| crystal | symmetry | measured | theory | remark | result |
|---|---|---|---|---|---|
| Ta₂Ag | P3̄m1 | - | PBEsol+SOC | - | electronic DOS in a window of about ±0.2 eV centered on the Fermi energy 0.780 states/eV per atom; mean magnitude of the group velocity on the Fermi surface 4.608 10⁵ m/s |
| In₃BN₄ | Cm | - | mBJ | - | hole effective mass (harmonic mean over directions) 0.354 m_e |
| MoSSe | P6̄m2 | MoSSe (P3m1): optical gap 1.78 eV (film, 1 layer, 0 K, photoluminescence of the neutral exciton) | HSE06 | - | calculated energy gap 1.17 eV |
| Ag₄NCl | P6̄m2 | - | r²SCAN | doubtful: it includes the strain energy of another functional's geometry | formation enthalpy 0.63 eV atom⁻¹ |